First-principles data

## monoclinic RbBiGeS₄ (P2₁/c, No. 14)
hybrid DFT (HSE06) results
calculated band gap E_g: 2.9 eV
experiment: RbBiGeS4 (monoclinic): band gap = 2.23 eV

## 2H-WSe₂, geometry from r2SCAN plus rVV10 nonlocal correlation
hybrid DFT (HSE06) results
calculated smallest direct gap: 1.94 eV
experiment: smallest direct gap = 1.71 eV (2H, 77 K, A exciton transition energy, exciton binding not added)

## SrB4O7 (Pmn21)
AM05 results
a-axis lattice constant: 10.742 angstrom
lattice constant b: 4.432 angstrom
unit cell dimension c: 4.242 angstrom
experiment: a = 10.706, b = 4.431, c = 4.237 Å (diffraction, on the paper's own axes)

## tetragonal KAg₂PS₄ (I4̄2m, No. 121)
DFT-PBE results
calculated band gap E_g: 1.2 eV
experiment: band gap = 2.92 eV (powder, optical absorption edge)

## tetragonal GdC₂
DFT-PBE results
a-axis lattice constant: 3.735 angstrom
unit cell dimension c: 6.269 angstrom
experiment: a = 3.71, c = 6.275 Å (CaC2 type, tetragonal)

## orthorhombic CuSO₄ (Pnma, No. 62)
rev-vdW-DF2 results
calculated smallest direct gap: 0.52 eV

## Th7Rh3 (P63mc)
r²SCAN0 results
magnetization M: 0.0 Bohr magnetons per atom

## perovskite GdScO₃, geometry from r2SCAN plus rVV10 nonlocal correlation
hybrid DFT (HSE06) results
remark: on the structure from r²SCAN+rVV10, of the electrons alone, at long wavelengths
optical refractive index: 2.05
birefringence: 0.0487
experiment: GdScO3 (Pnma): refractive index = 2.17 (film, ellipsometry at 400 nm)

## SrFe12O19 (P63/mmc)
PBE+D3 results
remark: D3 may have made this false
a-axis lattice constant: 5.818 angstrom
unit cell dimension c: 22.909 angstrom
experiment: a = 5.884, c = 23.05 Å (magnetoplumbite)

## hcp Mg
RPBE results
remark: without LO-TO splitting
highest phonon wavenumber at q = 0 (without LO–TO splitting): 243 1/cm
experiment: highest zone-centre phonon = 7.23 THz (hcp, 290 K, Γ3+ mode, from force-constant fit to measured phonon data)

## hexagonal ReB2 (P63/mmc)
HSE06+D3 results
a-axis lattice constant: 2.862 angstrom
unit cell dimension c: 7.404 angstrom
experiment: a = 2.9, c = 7.478 Å (diffraction)

## orthorhombic nickel boride (Ni₃B) (Pnma, No. 62)
DFT-PBE results
lattice constant b: 6.639 angstrom
unit cell dimension c: 4.395 angstrom
experiment: a = 5.222, b = 6.617, c = 4.392 Å (293 K, diffraction, on the paper's own axes)

## α-CdSO₄
DFT (r2SCAN) results
calculated smallest direct gap: 4.29 eV

## skutterudite LaRu₄Sb₁₂
rVV10 results
a-axis lattice constant: 9.501 angstrom
experiment: a = 9.274 Å (filled skutterudite, Sb flux grown)

## orthorhombic CrAs
PBE+D3 results
rigidity modulus μ of the isotropic aggregate: 79.2 GPa
aggregate Young's modulus: 189 GPa
isotropic Poisson ratio ν: 0.195
c11: 203 GPa
c12: 77.5 GPa
c13: 67.5 GPa

## hexagonal europium gold antimonide (EuAuSb) (P6₃/mmc, No. 194)
LAK results
formation enthalpy: -0.9 eV/atom

## ZnCr2O4 (Fd-3m)
HSE06+D3 results
remark: the highest of several
Γ-point LO phonon wavenumber: 737 1/cm

## Ge-I
DFT-PBE results
remark: without LO-TO splitting
highest phonon wavenumber at q = 0 (without LO–TO splitting): 272 1/cm
experiment: highest zone-centre phonon = 300.7 cm⁻¹ (diamond, single crystal, 298 K, Raman scattering)

## ZnMn2O4 (I41/amd)
B3LYP results
remark: the highest polar mode's
TO(Γ) frequency: 602 1/cm

## Mn5Si3O12 (Ia-3d)
r²SCAN+rVV10 results
V/N: 10 Å3/atom
experiment: volume = 10.40 Å³/atom (diffraction)

## tetragonal CsAuCl₃ perovskite
r²SCAN+rVV10 results
formation enthalpy: -1.3 eV/atom

## α-GeSe (Pnma, No. 62)
PBE0 results
calculated smallest direct gap: 2.03 eV
experiment: smallest direct gap = 1.15 eV (single crystal, room-temperature absorption)

## 211 MAX phase Cr₂AlC
revPBE results
bulk modulus K: 167 GPa
experiment: bulk modulus = 165 GPa (MAX phase)

## Bi2Mo3O12 (P21/c)
hybrid DFT (HSE06) results
calculated band gap E_g: 4.0 eV
experiment: band gap = 2.88 eV

## perovskite KNiF3 (Pm-3m)
DFT (r2SCAN) results
cohesive energy: 4.27 eV/atom

## Sn2Ta2O7 (Fd-3m)
r²SCAN+D4 results
a-axis lattice constant: 10.614 angstrom
experiment: a = 10.475 Å (pyrochlore, powder)

## body-centered cubic Ta
RPBE results
V/N: 19 Å3/atom
experiment: volume = 18.01 Å³/atom (diffraction)

## rutile TiO2 (P42/mnm)
r²SCAN+D3 results
rigidity modulus μ of the isotropic aggregate: 119 GPa
aggregate Young's modulus: 307 GPa
isotropic Poisson ratio ν: 0.287
c11: 295 GPa
c12: 208 GPa
c13: 168 GPa
experiment: shear modulus = 111 GPa (rutile), Young's modulus = 290 GPa (rutile), Poisson's ratio = 0.28 (296 K, purity 99.6%, sample density 4.01 g/cm3), C11 = 271.43 GPa (rutile, single crystal, 298 K), C12 = 176 GPa (rutile, single crystal, 293 K), C13 = 149 GPa (rutile, single crystal, 293 K)

## orthorhombic LaGaO₃
HSE06+D3 results
high-frequency dielectric constant ε_∞: 4.35

## orthorhombic CrOCl (Pmmn, No. 59)
DFT (LDA) results
c33: 34.8 GPa
c44: 13.2 GPa
c66: 37.0 GPa

## lakargiite (CaZrO₃)
BLYP results
formation enthalpy: -3.5 eV/atom
experiment: formation enthalpy = -1767 kJ/mol (298 K, Kubaschewski's thermochemical tables)

## layered monoclinic GeS₂
HSEsol results
calculated band gap E_g: 3.5 eV
experiment: GeS2 (phase not stated): band gap = 3.4 eV